{"compound": "Ta2Ru2NiCo3", "space_group": "C2/m, No. 12", "method": "PET-OMat-S (machine-learned potential)", "volume [Å³ per atom]": 13}
{"compound": "ordered Sc0.25In0.25Ga0.5N", "space_group": "P3m1, No. 156", "method": "PET-OMat-S (machine-learned potential)", "volume [Å³ per atom]": 14}
{"compound": "Na2SnCl6", "space_group": "P-31m, No. 162", "method": "HSE", "volume [Å³ per atom]": 26}
{"compound": "zinc-blende InP", "space_group": "F-43m, No. 216", "method": "GGA-PBEsol", "volume [Å³ per atom]": 25, "experiment": "volume 25.27 Å³/atom (diffraction)"}
{"compound": "Sr5Sb2OTe", "space_group": "P4/mmm, No. 123", "method": "GGA-PBEsol", "volume [Å³ per atom]": 32}
{"compound": "Ni2PtMn", "space_group": "P4/mmm, No. 123", "method": "r²SCAN", "volume [Å³ per atom]": 13}
{"compound": "Y2ScAl6", "space_group": "P6/mmm, No. 191", "method": "TM", "volume [Å³ per atom]": 20}
{"compound": "ordered Ga0.25Al0.75N", "space_group": "P-43m, No. 215", "system": "-0.75% biaxial strain parallel to (001)", "method": "GGA-PBEsol", "volume [Å³ per atom]": 11}
{"compound": "Ca3SeC3", "space_group": "Cmmm, No. 65", "method": "vdW-DF-C09", "volume [Å³ per atom]": 21}
{"compound": "Ga3AlPAs3", "space_group": "Pmm2", "system": "-0.75% uniaxial strain along [010]", "method": "PET-OMat-S (machine-learned potential)", "volume [Å³ per atom]": 23}
{"compound": "Y4Se3SCl4", "space_group": "Fmm2, No. 42", "method": "rVV10", "volume [Å³ per atom]": 28}
{"compound": "Pd4Al3", "space_group": "Immm, No. 71", "method": "EAM (force field)", "remark": "doubtful: it relaxed to a cell whose proportions differ from the given one's by over 8%", "volume [Å³ per atom]": 16}
{"compound": "Ca2Co2Ge2C", "space_group": "C2/m, No. 12", "method": "r²SCAN", "volume [Å³ per atom]": 16}
{"compound": "AuInTe4", "space_group": "C2/m", "system": "+3% biaxial strain in the (001) plane", "method": "PET-OMat-S (machine-learned potential)", "remark": "doubtful: the cell's symmetry or starting geometry may have kept it from a lower structure", "volume [Å³ per atom]": 30}
{"compound": "MnAl2", "space_group": "P4/mmm, No. 123", "method": "r²SCAN", "volume [Å³ per atom]": 16}
{"compound": "LaAgO2", "space_group": "P63/mmc", "method": "PBEsol+U", "volume [Å³ per atom]": 19}
{"compound": "MgCdZnS3", "space_group": "R3m, No. 160", "method": "HSEsol", "volume [Å³ per atom]": 22}
{"compound": "In2Ga2Se3Te", "space_group": "R3m", "method": "LDA", "volume [Å³ per atom]": 27}
{"compound": "LaFeSi3", "space_group": "Fmm2, No. 42", "method": "BEEF-vdW", "volume [Å³ per atom]": 17}
{"compound": "CuHg2AlS4", "space_group": "I-4", "method": "HSE", "volume [Å³ per atom]": 22}
{"compound": "CS2", "space_group": "Cmce", "system": "at 6 GPa", "method": "HSE06+D3", "volume [Å³ per atom]": 19}
{"compound": "CdLa3O", "space_group": "Pm-3m, No. 221", "system": "uniaxial strain ε = -1% along [110]", "method": "PET-MAD-S 1.6 (machine-learned potential)", "volume [Å³ per atom]": 25}
{"compound": "HgZn5S6", "space_group": "C222, No. 21", "method": "GGA-PBEsol", "volume [Å³ per atom]": 20}
{"compound": "MgVO3", "space_group": "Cmcm, No. 63", "system": "-0.8% biaxial strain parallel to (100)", "method": "GGA-PBEsol", "volume [Å³ per atom]": 14, "experiment": "unstrained MgVO3 (Cmmm): volume 13.88 Å³/atom (diffraction)"}